Calculated properties

Compound & Symmetry & System & measured & Method & Remark & top zone-centre optical mode [1/cm] \\
\hline
silver trifluoride & P6_322 & lattice parameters set to CuF3 values & - & DFT-PBEsol & without LO-TO splitting & 620 \\
FeB2 & Pnma & at 10 GPa & - & DFT-PBEsol & without LO-TO splitting & 973 \\
W3Rh5 & Amm2 & under an applied pressure of 4.5 GPa & - & DFT-PBEsol & without LO-TO splitting & 256 \\
rhombohedral BaTiO3 & R3m & +1% uniaxial strain along [11-20] & unstrained BaTiO3 (R3m): highest zone-centre phonon = 522 cm⁻¹ (single crystal, Raman scattering) & DFT (r2SCAN) & without LO-TO splitting & 527 \\
Al4N2PAs & P3m1 & - & - & DFT (r2SCAN) & without LO-TO splitting & 734 \\
CdAl2 & Fm-3m & - & - & DFT (r2SCAN) & without LO-TO splitting & 213 \\
B3 beryllium selenide & - & - & BeSe (F-43m): highest zone-centre phonon = 501 cm⁻¹ (film, Raman scattering) & DFT (r2SCAN) & without LO-TO splitting & 493 \\
ferroelectric lithium tantalate & - & under an applied pressure of 15 GPa & - & DFT-PBEsol & without LO-TO splitting & 944 \\